| formula | symmetry | case | experimental value | functional | remark | result |
|---|---|---|---|---|---|---|
| MgO (magnesia) | - | uniaxial strain ∥ [111]: -1.6% | - | PET-OMat-S (machine-learned potential) | - | strain energy per atom 2.464 meV per atom; tension-positive uniaxial stress -5.127 GPa |
| WSnSi | Cm | - | - | r²SCAN | - | average of the 10 shortest interatomic distances from the Sn site 2.867 angstrom |
| Ga (elemental gallium) | Cmce | +2% axial strain along [010] at fixed cross-section | - | PET-OMat-S (machine-learned potential) | - | strain energy per atom 2.225 meV per atom; tension-positive uniaxial stress 1.704 GPa |
| In8Te2Se5S | Pm | - | - | PBE+D3(BJ) | - | density 5.405 g/cm³; avg. NN distance rNN 2.668 angstrom; lattice parameter along the a axis 7.065 angstrom; unit-cell edge length b 4.089 angstrom; c-axis lattice parameter 17.03 angstrom; β (conventional cell) 90.43 ° |
| Ti2CdPb | Pmmm | (001) in-plane biaxial strain of -0.75% | - | PBE | - | wavenumber of the lowest-lying optical phonon at the Brillouin zone centre (negative if imaginary) 68.89 cm⁻¹ |
| rock-salt lutetium monosulfide | Fm-3m | (110) in-plane biaxial strain of -2% | unstrained LuS (Fm-3m): volume = 18.82 Å³/atom (diffraction) | PET-OMat-S (machine-learned potential) | - | volume 19.0 Å³/atom |
| TaNb2P3 | Imm2 | - | - | PBEsol | - | longest P–X distance (X = first-shell neighbor) 2.525 angstrom |
| InGa3Se3S | P3m1 | (0001) in-plane biaxial strain of +1% | - | PBEsol | - | hole eff. mass (directional harmonic avg.) 0.173 m₀ |
| CaZn5 | P6/mmm | - | formation enthalpy = -138.1 kJ/mol (ξ) | PBE | - | E_f -0.22 eV atom⁻¹ |
| beta-trilithium vanadate | - | - | - | LDA | doubtful: it includes the strain energy of another functional's geometry | E_f -2.60 eV atom⁻¹ |
| GdBi2O4I | P4/mmm | at 6 GPa | GdBi2O4I (P4/mmm) at ambient pressure: a = 3.926, c = 9.578 Å (powder, diffraction) | PBEsol | - | lattice parameter along the a axis 3.867 angstrom; c-axis lattice parameter 9.046 angstrom; density 9.404 g/cm³; avg. NN distance rNN 2.389 angstrom; shortest Gd–neighbor distance in the first coordination shell 2.372 angstrom; longest Gd–X distance (X = first-shell neighbor) 2.372 angstrom |
| ordered InP0.5As0.5 | P-4m2 | - | - | r²SCAN | without LO-TO splitting | ω_max(Γ) 297 cm⁻¹ |
| hollandite-type KIr4O8 | I4/m | (001) in-plane biaxial strain of -1% | unstrained KIr4O8 (I4/m): volume = 12.23 Å³/atom (110 K, diffraction) | PET-OMAD-S (machine-learned potential) | - | volume 11.8 Å³/atom |
| CdZn5S5Se | P3m1 | - | - | PBEsol+D3(BJ) | - | average electron effective mass 0.14 m₀ |
| W2S3Se | - | sheet | - | LDA (VWN) | - | calculated Eg (direct) 1.822 eV |
| Ga3P2Sb | P3m1 | - | - | PET-OMat-S (machine-learned potential) | - | E_f -0.26 eV atom⁻¹ |
| GaB5N4As2 | P3m1 | under 2 GPa | - | GFN1-xTB (tight binding) | - | density of states N(E) averaged over approximately EF ± 0.4 eV 0.098 states/eV per atom |
| Li2InSb | P4/mmm | +2.4% biaxial strain in the (001) plane, other dimensions held | - | PBE+D3(BJ) | doubtful | density of states N(E) averaged over approximately EF ± 0.2 eV 0.297 states/eV per atom; Fermi-surface average of vF 9.626 10⁵ m/s |
| ordered GaTe0.5S0.5 | R-3m | - | - | PBEsol | - | E_f -0.28 eV atom⁻¹ |
| PtSe2 (platinum(IV) selenide) | - | two-dimensional structure, +2.4% in-plane biaxial strain | - | PBEsol | - | strain energy per atom 12.88 meV per atom; average in-plane stress σ2D (+ tensile, − compressive) 2.154 N/m |
| RuCo4Si10 | R-3m | uniaxial strain ∥ [0001]: -1.5% | - | PET-OMat-S (machine-learned potential) | - | volume 13.2 Å³/atom |
| SnGe2SeTe2 | Imm2 | (001) in-plane biaxial strain of +3.6% | - | MACE-MPA-0 (machine-learned potential) | - | volume 29.5 Å³/atom |
| CdHgSTe | R3m | under 0.5 GPa | - | PBEsol | - | volume 29.2 Å³/atom |
| Ba2SrTi3O9 | Cmmm | uniaxial strain ∥ [010]: -1.2% | - | r²SCAN | - | calculated Eg (direct) 2.303 eV |